Computed values

formula & space group & case & method & result & experiment \\
\hline
HfZrTi$_2$O$_8$ & P422 & - & GGA-PBEsol & V/N 10.3 Å³/atom & - \\
TiCr$_2$Si$_6$ & C222 & - & GGA-PBE & calculated band gap 0.00 eV & - \\
Co$_2$Pd$_3$Si$_{10}$ & I4/mmm & - & r²SCAN & V/N 14.4 Å³/atom & - \\
AgAlO$_2$ & Pna2$_1$ & - & WC & calculated smallest direct gap 0.988 eV & - \\
magnesite (MgCO$_3$) & R$\bar{3}$c & - & HSE & calculated band gap 7.13 eV & - \\
Ca$_2$NiAs$_2$O$_8$ & C2/m & - & PBE+U & net spin moment 0.00 μB/atom & - \\
BiScO$_3$ & R3c & -1% biaxial strain in the (0001) plane & PET-MAD-S 1.6 (machine-learned potential) & V/N 13.5 Å³/atom & unstrained BiScO3 (C2): volume = 13.73 Å³/atom (diffraction) \\
Hf$_4$CN$_3$ & Pmmm & +2.4% uniaxial strain along [001], other dimensions held & SevenNet-l3i5 (machine-learned potential) & total energy per atom referenced to zero strain 8.366 meV atom⁻¹; tension-positive uniaxial stress 9.174 GPa & - \\
FePdSi$_4$ & R$\bar{3}$m & -0.75% biaxial strain in the (0001) plane & PET-OMAD-S (machine-learned potential) & total energy per atom referenced to zero strain 0.839 meV atom⁻¹; ⟨σ$_∥$⟩ (tension positive) -1.347 GPa & - \\
WMo$_2$Si$_6$ & C222 & +1% uniaxial strain along [100] & optB88-vdW & calculated band gap 0.00 eV & - \\
Bi$_2$AuCuS$_4$ & Pm & +0.75% biaxial strain in the (001) plane & GGA-PBEsol & maximum distance from Bi to its first-shell neighbors 3.403 Å; out-of-plane strain ε$_⊥$ for the (001) orientation -0.837 % & - \\
CsKSnCl$_6$ & P4/nmm & - & GGA-PBEsol & E$_f$ -1.55 eV atom⁻¹ & - \\
alpha-quartz SiO$_2$ & - & -2% uniaxial strain along [0001] & GGA-PBEsol & mean transverse strain ε$_{trans}$ 0.286 % & - \\
Cd2MnS3 & Imm2 & - & GGA-PBEsol & maximum local spin moment 4.110 μ_B & - \\
Hf$_3$Co$_3$GeSi$_2$ & P$\bar{6}$ & - & MACE-MPA-0 (machine-learned potential) & E$_f$ -0.75 eV atom⁻¹ & - \\
Nb$_2$W$_3$C$_2$N$_3$ & P$\bar{6}$m2 & +2% biaxial strain in the (0001) plane & MACE-MPA-0 (machine-learned potential) & total energy per atom referenced to zero strain 13.85 meV atom⁻¹; ⟨σ$_∥$⟩ (tension positive) 9.948 GPa & - \\
Ga$_8$Se$_5$S$_3$ & P3m1 & -3% biaxial strain in the (0001) plane & PBE+D3(BJ) & V/N 22.3 Å³/atom & - \\
Ti3MoAl8 & Imm2 & -1.5% biaxial strain in the (001) plane & GGA-PBEsol & lattice parameter a 3.842 Å; lattice parameter b 3.865 Å; cell parameter along the c axis 24.36 Å; theoretical density 4.182 g/cc; mean NN distance 2.675 Å; shortest Ti nearest-neighbour distance 2.680 Å & - \\
Ti2SSe3 & P3m1 & - & PBE+D3(BJ) & G$_{Hill}$ 17.95 GPa; modulus of elasticity (Hill average) 47.56 GPa; C11 128.1 GPa; C12 43.26 GPa; C13 19.47 GPa; C33 46.25 GPa & - \\
CaZrMn$_2$Co$_2$ & Imm2 & +2% biaxial strain in the (001) plane & GGA-PBEsol & lattice parameter a 5.079 Å; lattice parameter b 5.160 Å; cell parameter along the c axis 6.699 Å; theoretical density 6.792 g/cc; mean NN distance 2.561 Å; shortest Zr nearest-neighbour distance 2.761 Å & - \\
TiCl4 & P2/c & -0.8% biaxial strain in the (001) plane & PBE+D3(BJ) & maximum distance from Cl to its first-shell neighbors 2.567 Å; out-of-plane strain ε$_⊥$ for the (001) orientation 0.423 % & - \\
h-BN & - & +1% uniaxial strain along [11-20] & rev-vdW-DF2 & frequency of the lowest Γ-point optical mode (negative values denote imaginary frequencies) 36.38 cm^-1 & - \\
Nb$_6$AlSiC$_4$ & P$\bar{6}$m2 & - & PET-MAD-S 1.6 (machine-learned potential) & V/N 13.3 Å³/atom & - \\
CuZnSn2O6 & R3 & - & PBE+D3 & E$_f$ -1.23 eV atom⁻¹ & - \\